- Ni2In3 (P-3m1), Y substituting for In (6-fold site), 5.56% Y: DFT (PBEsol) D(E) averaged from about 0.4 eV below to about 0.4 eV above E$_F$ 0.352 states/eV per atom
- Sc$_2$HfRu$_3$ (P4/mmm), neutral H in an interstitial position, 24 atoms per supercell: r²SCAN+SOC D(E) averaged from about 0.4 eV below to about 0.4 eV above E$_F$ 0.557 states/eV per atom
- Nb4BSi (P4/mcc): r²SCAN+SOC D(E) averaged from about 0.4 eV below to about 0.4 eV above E$_F$ 0.464 states/eV per atom
- Ta$_2$W$_2$MoSi$_{10}$ (Fmm2), substitutional Sn impurity at the Ta site (site 1 of 2), 1 out of 6: DFT (PBEsol) D(E) averaged from about 0.4 eV below to about 0.4 eV above E$_F$ 0.197 states/eV per atom
- Zr$_5$SnSb$_2$ (C2/c): N12 D(E) averaged from about 0.4 eV below to about 0.4 eV above E$_F$ 0.820 states/eV per atom
- antiperovskite Co$_3$SnC, substitutional Sb impurity at the Sn site, 1 out of 7: DFT (PBEsol) (remark: doubtful: the average over energy may be far from the value at the Fermi level itself, and can even change the other way) D(E) averaged from about 0.4 eV below to about 0.4 eV above E$_F$ 0.850 states/eV per atom
- Sc$_4$Si$_3$ (I-43d), substitutional C impurity at the Si site, 1 out of 12: hybrid DFT (HSE06) D(E) averaged from about 0.4 eV below to about 0.4 eV above E$_F$ 0.330 states/eV per atom
- La$_4$AgGa (P4/mcc): DFT (PBEsol) D(E) averaged from about 0.4 eV below to about 0.4 eV above E$_F$ 1.274 states/eV per atom
- MoPtNi$_6$ (Fmmm): DFT (PBEsol) D(E) averaged from about 0.4 eV below to about 0.4 eV above E$_F$ 1.219 states/eV per atom
- ZrNb$_4$CrC$_6$ (P2/m): hybrid DFT (HSE06) (remark: not the ground state) D(E) averaged from about 0.4 eV below to about 0.4 eV above E$_F$ 0.233 states/eV per atom, near-E$_F$ spin polarization 6.53 %, maximum local spin moment 2.648 Bohr magnetons
- Ni$_6$InSb (P4/mmm), substitutional Mn impurity at the Ni site (next to 4 In and 8 Ni), 1 out of 24: DFT (r2SCAN) D(E) averaged from about 0.4 eV below to about 0.4 eV above E$_F$ 0.600 states/eV per atom, near-E$_F$ spin polarization -10.91 %, total spin magnetic moment of the cell 5.147 Bohr magnetons, maximum local spin moment 3.862 Bohr magnetons
- VRh$_7$ (Fm-3m), neutral Rh-on-vanadium antisite defect, 32 atoms per supercell: hybrid DFT (HSE06) D(E) averaged from about 0.4 eV below to about 0.4 eV above E$_F$ 0.803 states/eV per atom
- Nb$_5$Si$_4$ (P6$_3$/mcm), substitutional Ge impurity at the Si site (8-fold site), 1 out of 16: hybrid DFT (HSE06) D(E) averaged from about 0.4 eV below to about 0.4 eV above E$_F$ 0.420 states/eV per atom
- Nb$_2$V$_3$Fe (R-3m), substitutional Os impurity at the Fe site, 1 out of 4: hybrid DFT (HSE06) D(E) averaged from about 0.4 eV below to about 0.4 eV above E$_F$ 0.528 states/eV per atom
- HfFe$_5$ (F-43m), substitutional Al impurity at the Fe site (16-fold site), 1 out of 20: DFT (PBEsol) D(E) averaged from about 0.4 eV below to about 0.4 eV above E$_F$ 0.896 states/eV per atom, near-E$_F$ spin polarization -21.50 %, total spin magnetic moment of the cell 35.62 Bohr magnetons, maximum local spin moment 2.794 Bohr magnetons
- Ir$_8$SiO$_{15}$ (P1), mid pair: hybrid DFT (HSE06) D(E) averaged from about 0.4 eV below to about 0.4 eV above E$_F$ 0.425 states/eV per atom
- W2V2S7Se (P3m1), Cl substituting for S (site 6 of 7), 1 in 21: HSE06+D3(BJ) D(E) averaged from about 0.4 eV below to about 0.4 eV above E$_F$ 0.097 states/eV per atom, near-E$_F$ spin polarization -42.44 %, total spin magnetic moment of the cell 5.268 Bohr magnetons, maximum local spin moment 1.181 Bohr magnetons
- Ag$_2$V$_3$S$_6$Te (P-62m), substitutional Cu impurity at the Ag site, 1 out of 6: hybrid DFT (HSE06) D(E) averaged from about 0.4 eV below to about 0.4 eV above E$_F$ 0.329 states/eV per atom
- SrCuMnSe$_3$ (Cmcm): DFT (PBEsol) D(E) averaged from about 0.4 eV below to about 0.4 eV above E$_F$ 0.358 states/eV per atom, near-E$_F$ spin polarization 76.38 %, VRH shear modulus G 23.90 GPa, Hill-averaged Young's modulus 63.09 GPa, maximum local spin moment 3.834 Bohr magnetons, Poisson's ratio (Voigt–Reuss–Hill average) 0.320
- Ta2WMoS8 (P3m1), Se substituting for S (site 6 of 8), 1 in 32: HSE06+D3(BJ) (remark: doubtful: the cells may differ in a second way, such as a distortion that only some of them made, so their differences needn't come from the stated change) D(E) averaged from about 0.4 eV below to about 0.4 eV above E$_F$ 0.252 states/eV per atom
- ScBiSe (P4/nmm), neutral H in an interstitial position, 24 atoms per supercell: DFT-LDA D(E) averaged from about 0.4 eV below to about 0.4 eV above E$_F$ 0.519 states/eV per atom
- HfAuCu$_4$ (F-43m), substitutional Nb impurity at the Hf site, 1 out of 4: optB88-vdW D(E) averaged from about 0.4 eV below to about 0.4 eV above E$_F$ 0.440 states/eV per atom
- MgLa$_2$CoC (P4/mmm), substitutional Al impurity at the Co site, 1 out of 6: HSE12s D(E) averaged from about 0.4 eV below to about 0.4 eV above E$_F$ 0.566 states/eV per atom
- Cr$_6$AlP (Pm-3), substitutional Bi impurity at the P site, 1 out of 4: DFT (PBEsol) D(E) averaged from about 0.4 eV below to about 0.4 eV above E$_F$ 0.733 states/eV per atom
- Mg$_3$Pd$_{12}$Ga (P4/mmm): r²SCAN+rVV10 D(E) averaged from about 0.4 eV below to about 0.4 eV above E$_F$ 0.778 states/eV per atom
- Y$_3$Mn$_2$Ge$_7$ (P2/m), neutral Ge-on-Mn antisite defect, 24 atoms per supercell: DFT (r2SCAN) D(E) averaged from about 0.4 eV below to about 0.4 eV above E$_F$ 0.524 states/eV per atom
- post-perovskite calcium ruthenium trioxide: MS2 (remark: doubtful: the cells may be in different spin or electronic states, so their differences needn't come from the stated change) D(E) averaged from about 0.4 eV below to about 0.4 eV above E$_F$ 0.593 states/eV per atom
- Pt$_3$Cu$_2$Al$_{10}$ (I4/mmm), substitutional Co impurity at the Cu site, 1 out of 4: DFT (r2SCAN) D(E) averaged from about 0.4 eV below to about 0.4 eV above E$_F$ 0.387 states/eV per atom
- Sr$_3$Pt$_8$Zn (Cm), neutral Pt vacancy (site 2 of 4), 36 atoms per supercell: SOGGA11 D(E) averaged from about 0.4 eV below to about 0.4 eV above E$_F$ 0.511 states/eV per atom
- Ti$_4$GaN$_2$ (Cmcm), substitutional O impurity at the N site, doped with 25% oxygen: DFT-LDA D(E) averaged from about 0.4 eV below to about 0.4 eV above E$_F$ 0.525 states/eV per atom
- cubic strontium ferrate(IV): r²SCAN+rVV10 D(E) averaged from about 0.4 eV below to about 0.4 eV above E$_F$ 0.163 states/eV per atom, near-E$_F$ spin polarization 11.22 %, maximum local spin moment 3.291 Bohr magnetons [experiment: ordered moment = 2.96 μB (cubic perovskite, single crystal, for Fe, 2 K, single-crystal neutron diffraction)]
- dhcp aluminum (P6$_3$/mmc), neutral lattice vacancy (site 1 of 2), 36 atoms per supercell: DFT (PBEsol) D(E) averaged from about 0.4 eV below to about 0.4 eV above E$_F$ 0.384 states/eV per atom